Computed values

Formula & Symmetry & Theory & Bulk modulus in the Reuss approximation at T = 300 K from the r2SCAN meta-GGA [GPa] & observed \\
\hline
ThNF & R-3m & r2SCAN, Reuss's bound at 300 K & 138.0 & - \\
calcium gallium oxide (Ca$_{5}$Ga$_{6}$O$_{14}$) & Cmc2$_{1}$, No. 36 & r2SCAN, Reuss's bound at 300 K & 102.5 & - \\
lithium zinc phosphide (Li$_{4}$ZnP$_{2}$) & R3m, No. 160 & r2SCAN+rVV10, Reuss's bound at 300 K & 49.1 & - \\
Dy-Mg compound Dy$_{5}$Mg$_{24}$ & I$\bar{4}$3m, No. 217 & r2SCAN, Reuss's bound at 300 K & 39.3 & - \\
titanium copper boride (Ti$_{2}$Cu$_{2}$B$_{3}$) & Cmcm, No. 63 & r2SCAN, Reuss's bound at 300 K & 194.6 & - \\
half-Heusler ZrCoSb & F-43m & r2SCAN, Reuss's bound at 300 K & 141.6 & bulk modulus = 135 GPa \\
ZnBeO2 & I-42d & r2SCAN, Reuss's bound at 300 K & 173.8 & - \\
LaSiBO$_{5}$ & P3$_{1}$, No. 144 & r2SCAN, Reuss's bound at 300 K & 145.4 & - \\
aluminum rhodium oxide (AlRhO$_{3}$) & P6$_{3}$/mmc, No. 194 & r2SCAN, Reuss's bound at 300 K & 234.9 & - \\
cobalt boride (CoB) & Pnma, No. 62 & r2SCAN, Reuss's bound at 300 K & 308.0 & - \\
Ni$_{5}$O$_{4}$S & P6$_{3}$/mmc, No. 194 & r2SCAN, Reuss's bound at 300 K & 176.8 & - \\
V$_{6}$SiC$_{3}$ & P2$_{1}$/m, No. 11 & r2SCAN, Reuss's bound at 300 K & 234.1 & - \\
body-centered tetragonal ZnO & - & r2SCAN, Reuss's bound at 300 K & 130.4 & ZnO (zincite, P63mc): bulk modulus = 143.5 GPa (single crystal, 298 K, adiabatic) \\
Be$_{5}$ZnMg$_{6}$Si$_{6}$O$_{24}$ & P1, No. 1 & r2SCAN, Reuss's bound at 300 K & 137.7 & - \\
Mg2SiO4 & P-3m1 & r2SCAN, Reuss's bound at 300 K & 114.7 & Mg2SiO4 (forsterite, Pnma): bulk modulus = 128 GPa (adiabatic) \\
Eu-Cu-In compound EuCuIn$_{4}$ & Cmcm, No. 63 & r2SCAN, Reuss's bound at 300 K & 50.3 & - \\